{"formula": "CoPd₃", "sg": "#194", "case": "under biaxial strain of +1.5% in the (0001) plane", "xc": "DFT-LDA", "magnetization M [μB/atom]": 0.8, "experiment": "unstrained CoPd3 (alloy, Fm-3m): saturation moment per atom 0.85 μB (magnetic induction)"}
{"formula": "Au₂NiCo₃Mn₂N", "sg": "#42", "xc": "hybrid DFT (HSE06)", "magnetization M [μB/atom]": 1.6}
{"formula": "NiPtCo", "sg": "#156", "case": "under biaxial strain of +1.5% in the (112̄0) plane", "xc": "DFT (r2SCAN)", "magnetization M [μB/atom]": 1.0}
{"formula": "MnCo7", "sg": "P-6m2", "xc": "hybrid DFT (HSE06)", "remark": "doubtful: it relaxed to a cell whose proportions differ from the given one's by over 8%", "magnetization M [μB/atom]": 2.3}
{"formula": "CrTi₃C₄", "sg": "#166", "xc": "DFT (r2SCAN)", "magnetization M [μB/atom]": 0.2}
{"formula": "MoV₂TiO₆", "sg": "#146", "xc": "DFT (r2SCAN)", "remark": "doubtful", "magnetization M [μB/atom]": 0.2}
{"formula": "VHf₂TiO₈", "sg": "#21", "xc": "OFR2", "magnetization M [μB/atom]": 0.1}
{"formula": "Ni₉PtPd₂", "sg": "#123", "xc": "DFT (PBEsol)", "magnetization M [μB/atom]": 0.6}
{"formula": "FeCoPt5", "sg": "R3m", "case": "+1.5% uniaxial strain along [0001]", "xc": "DFT (r2SCAN)", "magnetization M [μB/atom]": 1.0}
{"formula": "Y3MnAl3Pb2", "sg": "P-62m", "xc": "PBEsol+SOC", "magnetization M [μB/atom]": 0.2}
{"formula": "fct PtFe", "case": "+4.5% shear deformation between [110] and [001]", "xc": "TM", "magnetization M [μB/atom]": 1.6, "experiment": "unstrained PtFe (P4/mmm): net moment 1.7 μB/atom"}
{"formula": "V2SSe3", "sg": "Pmn21", "case": "+3% biaxial strain in the (001) plane", "xc": "r2SCAN+rVV10", "magnetization M [μB/atom]": 0.4}
{"formula": "CdCoFe", "sg": "#156", "xc": "SOGGA11", "magnetization M [μB/atom]": 1.2}
{"formula": "MoCuF₆", "sg": "#148", "xc": "hybrid DFT (HSE06)", "remark": "doubtful", "magnetization M [μB/atom]": 0.1}
{"formula": "Ni₃Pd₃Fe₂", "sg": "#6", "xc": "PBEsol+SOC", "magnetization M [μB/atom]": 1.0}
{"formula": "BiNiO3", "sg": "R3m", "case": "on the lattice of BiFeO3", "xc": "DFT (r2SCAN)", "magnetization M [μB/atom]": 0.2}